Compound & Symmetry & Case & experiment & Method & Remark & Result \\
\hline
Zr₂Ti₂CoPt & C2/m & - & - & PBEsol & - & volume 16.5 Å³/atom \\
MgZnSi2N4 & Pc & +1.8% shear strain between [010] and [001] & - & PBE & - & energy relative to the unstrained cell 1.203 meV/atom; shear stress 2.004 GPa \\
CsScCl₄ & P4₂/nmc & biaxially strained by +1% in the (001) plane & - & PBE & - & calculated band gap 4.63 eV \\
Mg₂Cd₄ZnHgTe₈ & Imm2 & biaxially strained by -1% in the (001) plane & - & CHGNet 0.3.0 (machine-learned potential) & - & volume 34.9 Å³/atom \\
FeIrP & Amm2 & -3% biaxial strain in the (001) plane & - & PBE & - & longest distance from Ir to its first shell of neighbours 3.177 Å; strain normal to the (001) plane 4.243 % \\
PbTiTa2Se8 & Cm & +0.8% biaxial strain in the (001) plane & - & PBEsol & - & calculated band gap 0.00 eV \\
CdAs & Pbca & - & - & PET-OMAD-S (machine-learned potential) & - & volume 23.3 Å³/atom \\
ZnSiN₂ (zinc silicon nitride) & P3m1 & biaxially strained by +0.75% in the (0001) plane & - & PBEsol & without LO-TO splitting & highest zone-center phonon frequency 991 cm-1 \\
InAl2Sb3 & P3m1 & +1.5% uniaxial strain along [1-100], other dimensions held & - & GW (G0W0 from PBE) & - & calculated smallest direct gap 0.818 eV \\
Ta₂Nb₂AsP₃ & Pmm2 & under uniaxial strain of +2.4% in the [100] direction, other dimensions fixed & - & r²SCAN & doubtful: the k-mesh, or the interpolation on it, may be too coarse & density of states within about 0.2 eV of the Fermi level 0.111 states/eV per atom \\
B₄NAs₃ & Pmm2 & - & - & r²SCAN & - & calculated smallest direct gap 0.306 eV \\
Sr₃HfF₁₀ & Pmmm & - & - & HSE06@PBE & - & calculated smallest direct gap 7.691 eV \\
Li₄Cl₃Br & C2/m & biaxially strained by -1.2% in the (010) plane & - & PBEsol & - & energy relative to the unstrained cell 1.297 meV/atom; mean in-plane stress, positive in tension -0.893 GPa \\
In₉Ga₃Se₆TeS₅ & P31m & biaxially strained by -1% in the (0001) plane & - & PBE+D3(BJ) & - & lattice constant a 6.715 Å; lattice constant c 16.75 Å; density 5.089 g/cm³; mean distance to the nearest neighbour 2.558 Å; shortest distance from Te to its first shell of neighbours 2.802 Å; longest distance from Te to its first shell of neighbours 2.802 Å \\
ferroelectric orthorhombic hafnium dioxide & - & - & HfO2 (P21/c): volume 11.53 Å³/atom (diffraction) & PBEsol & - & volume 11.1 Å³/atom \\
Sr₂In₂SnPb & P3m1 & constrained to the Sr₂In₂GaPb lattice & - & r²SCAN & - & density of states within about 0.2 eV of the Fermi level 0.269 states/eV per atom \\
Sn₂PtS₅Se & Cm & biaxially strained by +3% in the (100) plane & - & PBE+D3(BJ) & - & lattice constant a 18.73 Å; lattice constant b 3.788 Å; lattice constant c 5.712 Å; density 5.505 g/cm³; mean distance to the nearest neighbour 2.474 Å; shortest distance from S to its first shell of neighbours 2.388 Å \\
Rb₂Cs₂PBr & R-3m & constrained to the Rb₂Cs₂PCl lattice & - & LDA & - & elastic constant C33 15.67 GPa; elastic constant C44 4.52 GPa; Poisson's ratio (Hill average) 0.365; longitudinal speed of sound in a polycrystal 2.487 km/s; transverse speed of sound in a polycrystal 1.148 km/s; elastic Debye temperature 111.2 K \\
MgSn₂ZnO₄ & P4/nmm & - & - & HSE06@PBE & - & calculated smallest direct gap 2.288 eV \\
InGaPAs & P3m1 & uniaxially strained by +0.75% along [0001] & - & PBEsol & without LO-TO splitting & highest zone-center phonon frequency 334 cm-1 \\
In2PSb & P3m1 & - & - & PBEsol & - & shear modulus (Hill average) 23.47 GPa; Young's modulus (Hill average) 61.11 GPa; elastic constant C11 85.70 GPa; elastic constant C12 36.73 GPa; elastic constant C13 29.95 GPa; elastic constant C33 98.71 GPa \\
In₃GaP₄ & R3m & biaxially strained by -2.4% in the (0001) plane & - & LAK & - & mean electron effective mass 0.15 m_e \\
Na2VP2O8 & P4bm & - & - & r²SCAN & - & net magnetic moment 0.08 μB/atom \\
In2AuSb3 & P-3m1 & - & - & r²SCAN+SOC & - & density of states within about 0.2 eV of the Fermi level 0.484 states/eV per atom \\
BaPbF2Cl2 & R-3m & - & - & PBE & - & lattice constant a 4.441 Å; lattice constant c 28.41 Å; density 4.655 g/cm³; mean distance to the nearest neighbour 2.843 Å \\
altaite (lead(II) telluride) & - & under uniaxial strain of +1.5% in the [001] direction, other dimensions fixed & - & PBE & - & lowest optical phonon at the zone centre (negative if imaginary) -25.33 cm⁻¹ \\
NbSeTe & - & free-standing 2D crystal & - & PBE & - & formation energy -0.61 eV/atom \\
CsCl-type PdMg & Pm-3m & - & - & PBEsol & - & bulk modulus 105 GPa \\
K₅Sr₂Bi₃ & I4/mmm & constrained to the Rb₅Sr₂Bi₃ lattice & - & HSE06 & - & calculated band gap 0.25 eV \\
YSc₂N₃ & P-3m1 & biaxially strained by -0.5% in the (0001) plane & - & PBEsol & - & strain normal to the (0001) plane 0.240 % \\
Cs₂S₃ (dicesium trisulfide) & Cmc2₁ & - & - & GLLB-SC & - & hole mass (harmonic mean over directions) 4.991 m_e \\
chalcopyrite AIS & - & biaxially strained by -1% in the (110) plane & - & r²SCAN+rVV10 & - & mean electron effective mass 0.13 m_e \\